Formula; Space group; Theory; Remark; Result; measured
Mo8ZnO10; I41md, #109; HSE06; "k-mesh untested; metallic, and in good metals electrons carry most of the heat; the lattice part leaves out scattering by electrons, so may be too high"; "κph(300 K) along a from HSE06 Boltzmann transport calculations 12.61 W/(m K); κph,b (300 K, HSE06 BTE) 12.61 W/(m K); lattice thermal cond. κ_latt ∥ c (T = 300 K, HSE06, Boltzmann eq.) 12.87 W/(m K); isotopically pure mean κL at 300 K (HSE06, BTE) 13.07 W/(m K); HSE06 BTE lattice thermal conductivity κL in the best-conducting direction at 300 K 12.87 W/(m K)"; -
GaMg2AsN4; Pmn21, #31; HSE06; -; "κph(300 K) along a from HSE06 Boltzmann transport calculations 68.24 W/(m K); κph,b (300 K, HSE06 BTE) 46.21 W/(m K); lattice thermal cond. κ_latt ∥ c (T = 300 K, HSE06, Boltzmann eq.) 66.82 W/(m K); Λ at κ_cum/κL = 0.5 (HSE06 phonon BTE, 300 K) 288.3 nm; isotopically pure mean κL at 300 K (HSE06, BTE) 62.51 W/(m K); four-phonon scattering rate normalized to the total rate for heat-carrying phonons at 300 K (BTE at the HSE06 level) 2.1 %"; -
CdSiN2; Pna21; HSE06; -; "κph(300 K) along a from HSE06 Boltzmann transport calculations 25.27 W/(m K); κph,b (300 K, HSE06 BTE) 28.07 W/(m K); lattice thermal cond. κ_latt ∥ c (T = 300 K, HSE06, Boltzmann eq.) 30.16 W/(m K); Λ at κ_cum/κL = 0.5 (HSE06 phonon BTE, 300 K) 429.7 nm; isotopically pure mean κL at 300 K (HSE06, BTE) 29.03 W/(m K); four-phonon scattering rate normalized to the total rate for heat-carrying phonons at 300 K (BTE at the HSE06 level) 4.9 %"; -
Mg5SeS4; I4/mmm; HSE06; -; "κph(300 K) along a from HSE06 Boltzmann transport calculations 7.81 W/(m K); κph,b (300 K, HSE06 BTE) 7.81 W/(m K); lattice thermal cond. κ_latt ∥ c (T = 300 K, HSE06, Boltzmann eq.) 5.33 W/(m K); Λ at κ_cum/κL = 0.5 (HSE06 phonon BTE, 300 K) 33.3 nm; isotopically pure mean κL at 300 K (HSE06, BTE) 7.12 W/(m K); four-phonon scattering rate normalized to the total rate for heat-carrying phonons at 300 K (BTE at the HSE06 level) 13.8 %"; -
C40 CrSi2; P6222; HSE06; -; "κph(300 K) along a from HSE06 Boltzmann transport calculations 24.81 W/(m K); κph,b (300 K, HSE06 BTE) 24.81 W/(m K); lattice thermal cond. κ_latt ∥ c (T = 300 K, HSE06, Boltzmann eq.) 34.68 W/(m K); Λ at κ_cum/κL = 0.5 (HSE06 phonon BTE, 300 K) 42.3 nm; isotopically pure mean κL at 300 K (HSE06, BTE) 30.05 W/(m K); HSE06 four-phonon scattering fraction for heat-carrying modes at 300 K 4.34 %"; thermal conductivity = 10.5 W/(m K) (single crystal, in the basal plane, 300 K, less the electrons' part), thermal conductivity = 14.5 W/(m K) (single crystal, along c, 300 K, less the electrons' part)
columbite cadmium metatantalate; -; HSE06; -; "κph(300 K) along a from HSE06 Boltzmann transport calculations 3.73 W/(m K); κph,b (300 K, HSE06 BTE) 3.07 W/(m K); lattice thermal cond. κ_latt ∥ c (T = 300 K, HSE06, Boltzmann eq.) 4.51 W/(m K); Λ at κ_cum/κL = 0.5 (HSE06 phonon BTE, 300 K) 33.9 nm; isotopically pure mean κL at 300 K (HSE06, BTE) 3.81 W/(m K); four-phonon scattering rate normalized to the total rate for heat-carrying phonons at 300 K (BTE at the HSE06 level) 7.2 %"; -
CuAl5S8; P-42m; HSE06; -; "κph(300 K) along a from HSE06 Boltzmann transport calculations 8.29 W/(m K); κph,b (300 K, HSE06 BTE) 8.29 W/(m K); lattice thermal cond. κ_latt ∥ c (T = 300 K, HSE06, Boltzmann eq.) 4.14 W/(m K); Λ at κ_cum/κL = 0.5 (HSE06 phonon BTE, 300 K) 107.4 nm; isotopically pure mean κL at 300 K (HSE06, BTE) 6.96 W/(m K); four-phonon scattering rate normalized to the total rate for heat-carrying phonons at 300 K (BTE at the HSE06 level) 10.1 %"; -
TaBO4; I41/amd; HSE06; -; "κph(300 K) along a from HSE06 Boltzmann transport calculations 44.81 W/(m K); κph,b (300 K, HSE06 BTE) 44.81 W/(m K); lattice thermal cond. κ_latt ∥ c (T = 300 K, HSE06, Boltzmann eq.) 55.76 W/(m K); Λ at κ_cum/κL = 0.5 (HSE06 phonon BTE, 300 K) 198.2 nm; isotopically pure mean κL at 300 K (HSE06, BTE) 48.64 W/(m K); four-phonon scattering rate normalized to the total rate for heat-carrying phonons at 300 K (BTE at the HSE06 level) 2.4 %"; -
SrI4; P-1, #2; HSE06; -; "κph(300 K) along a from HSE06 Boltzmann transport calculations 0.39 W/(m K); κph,b (300 K, HSE06 BTE) 0.30 W/(m K); lattice thermal cond. κ_latt ∥ c (T = 300 K, HSE06, Boltzmann eq.) 0.25 W/(m K); Λ at κ_cum/κL = 0.5 (HSE06 phonon BTE, 300 K) 7.6 nm; isotopically pure mean κL at 300 K (HSE06, BTE) 0.33 W/(m K); four-phonon scattering rate normalized to the total rate for heat-carrying phonons at 300 K (BTE at the HSE06 level) 16.8 %"; -
PtZnO3; R-3, #148; HSE06; -; "κph(300 K) along a from HSE06 Boltzmann transport calculations 15.48 W/(m K); κph,b (300 K, HSE06 BTE) 15.48 W/(m K); lattice thermal cond. κ_latt ∥ c (T = 300 K, HSE06, Boltzmann eq.) 7.55 W/(m K); Λ at κ_cum/κL = 0.5 (HSE06 phonon BTE, 300 K) 55.3 nm; isotopically pure mean κL at 300 K (HSE06, BTE) 13.01 W/(m K); four-phonon scattering rate normalized to the total rate for heat-carrying phonons at 300 K (BTE at the HSE06 level) 11.9 %"; -
AlSiP; R3m, #160; HSE06; -; "κph(300 K) along a from HSE06 Boltzmann transport calculations 89.19 W/(m K); κph,b (300 K, HSE06 BTE) 89.19 W/(m K); lattice thermal cond. κ_latt ∥ c (T = 300 K, HSE06, Boltzmann eq.) 68.71 W/(m K); Λ at κ_cum/κL = 0.5 (HSE06 phonon BTE, 300 K) 247.5 nm; isotopically pure mean κL at 300 K (HSE06, BTE) 83.57 W/(m K); four-phonon scattering rate normalized to the total rate for heat-carrying phonons at 300 K (BTE at the HSE06 level) 7.3 %"; -
CuGdS2; P21/c, #14; HSE06; without scattering by spins; "κph(300 K) along a from HSE06 Boltzmann transport calculations 1.61 W/(m K); κph,b (300 K, HSE06 BTE) 2.04 W/(m K); lattice thermal cond. κ_latt ∥ c (T = 300 K, HSE06, Boltzmann eq.) 1.87 W/(m K); isotopically pure mean κL at 300 K (HSE06, BTE) 1.84 W/(m K); HSE06 BTE lattice thermal conductivity κL in the best-conducting direction at 300 K 2.04 W/(m K)"; -
LiNaTe; Pnma, #62; HSE06; -; "κph(300 K) along a from HSE06 Boltzmann transport calculations 1.90 W/(m K); κph,b (300 K, HSE06 BTE) 2.07 W/(m K); lattice thermal cond. κ_latt ∥ c (T = 300 K, HSE06, Boltzmann eq.) 1.84 W/(m K); Λ at κ_cum/κL = 0.5 (HSE06 phonon BTE, 300 K) 13.4 nm; isotopically pure mean κL at 300 K (HSE06, BTE) 1.98 W/(m K); four-phonon scattering rate normalized to the total rate for heat-carrying phonons at 300 K (BTE at the HSE06 level) 12.0 %"; -
Mn3Ca2O8; C2/m, #12; HSE06; without scattering by spins; "κph(300 K) along a from HSE06 Boltzmann transport calculations 12.81 W/(m K); κph,b (300 K, HSE06 BTE) 17.98 W/(m K); lattice thermal cond. κ_latt ∥ c (T = 300 K, HSE06, Boltzmann eq.) 21.18 W/(m K); isotopically pure mean κL at 300 K (HSE06, BTE) 17.18 W/(m K); HSE06 BTE lattice thermal conductivity κL in the best-conducting direction at 300 K 21.20 W/(m K)"; -
NiSO4; Cmcm; HSE06; without scattering by spins; "κph(300 K) along a from HSE06 Boltzmann transport calculations 9.33 W/(m K); κph,b (300 K, HSE06 BTE) 7.61 W/(m K); lattice thermal cond. κ_latt ∥ c (T = 300 K, HSE06, Boltzmann eq.) 6.52 W/(m K); isotopically pure mean κL at 300 K (HSE06, BTE) 7.96 W/(m K); HSE06 BTE lattice thermal conductivity κL in the best-conducting direction at 300 K 9.33 W/(m K)"; -
CdAg2SiS4; Pmn21, #31; HSE06; -; "κph(300 K) along a from HSE06 Boltzmann transport calculations 1.18 W/(m K); κph,b (300 K, HSE06 BTE) 0.89 W/(m K); lattice thermal cond. κ_latt ∥ c (T = 300 K, HSE06, Boltzmann eq.) 1.14 W/(m K); Λ at κ_cum/κL = 0.5 (HSE06 phonon BTE, 300 K) 55.4 nm; isotopically pure mean κL at 300 K (HSE06, BTE) 1.08 W/(m K); four-phonon scattering rate normalized to the total rate for heat-carrying phonons at 300 K (BTE at the HSE06 level) 24.7 %"; -